Computed values

Within SevenNet-l3i5 (machine-learned potential), Pb$_{2}$HfZrO$_{6}$ in P4/mmm, no. 123 is found to have an isotropic shear modulus μ (Hill approximation) of 77.57 GPa, an isotropic Young's modulus in the Voigt–Reuss–Hill (VRH) scheme of 200.2 GPa, a C11 of 257.3 GPa, a C12 of 133.0 GPa, a C13 of 87.40 GPa and a C33 of 302.6 GPa.
ordered Mg$_{0.8}$Zn$_{0.2}$S in I4/m, no. 87 was studied in MACE-MPA-0 (machine-learned potential), where its isotropic shear modulus μ (Hill approximation) equals 46.26 GPa, its isotropic Young's modulus in the Voigt–Reuss–Hill (VRH) scheme equals 114.6 GPa, its C11 equals 130.0 GPa, its C12 equals 42.90 GPa, its C13 equals 45.59 GPa and its C33 equals 128.6 GPa.
antifluorite Mg$_{2}$Ge (on the lattice of Mg2Si) was studied in r²SCAN, where its isotropic shear modulus μ (Hill approximation) equals 51.64 GPa, its isotropic Young's modulus in the Voigt–Reuss–Hill (VRH) scheme equals 120.3 GPa, its C11 equals 129.8 GPa, its C12 equals 24.81 GPa and its C44 equals 51.08 GPa. Experiment gives unstrained Mg2Ge (Fm-3m) a shear modulus of 46.9 GPa (single crystal, isotropic average of measured single-crystal elastic constants), a C11 of 118 GPa (single crystal, 298 K, adiabatic), a C12 of 23 GPa and a C44 of 46.5 GPa.
WMoSe6 in P4/mmm was studied in PET-MAD-S 1.6 (machine-learned potential), where its isotropic shear modulus μ (Hill approximation) equals 25.04 GPa, its isotropic Young's modulus in the Voigt–Reuss–Hill (VRH) scheme equals 67.70 GPa, its C11 equals 172.8 GPa, its C12 equals 26.97 GPa, its C13 equals 28.29 GPa and its C33 equals 172.1 GPa.
CoCu2 in I4/mmm was studied in PET-OMat-S (machine-learned potential), where its isotropic shear modulus μ (Hill approximation) equals 54.73 GPa, its isotropic Young's modulus in the Voigt–Reuss–Hill (VRH) scheme equals 147.4 GPa, its C11 equals 276.2 GPa, its C12 equals 78.61 GPa, its C13 equals 132.9 GPa and its C33 equals 201.6 GPa.
WCrO6 in P4/mmm was studied in MACE-MPA-0 (machine-learned potential), where its isotropic shear modulus μ (Hill approximation) equals 86.87 GPa, its isotropic Young's modulus in the Voigt–Reuss–Hill (VRH) scheme equals 215.0 GPa, its C11 equals 420.3 GPa, its C12 equals 28.54 GPa, its C13 equals 6.42 GPa and its C33 equals 318.6 GPa.
Within PBEsol, zinc-blende SiGe in F-43m is found to have an isotropic shear modulus μ (Hill approximation) of 57.18 GPa, an isotropic Young's modulus in the Voigt–Reuss–Hill (VRH) scheme of 138.8 GPa and a relative energy E$_{rel}$ (reference: Cm structure) of 5.04 meV per atom.
Within PET-OMat-S (machine-learned potential), Fe13Mn3 in P4/mmm is found to have an isotropic shear modulus μ (Hill approximation) of 82.66 GPa, an isotropic Young's modulus in the Voigt–Reuss–Hill (VRH) scheme of 209.6 GPa, a C11 of 224.9 GPa, a C12 of 114.5 GPa, a C13 of 113.7 GPa and a C33 of 220.8 GPa.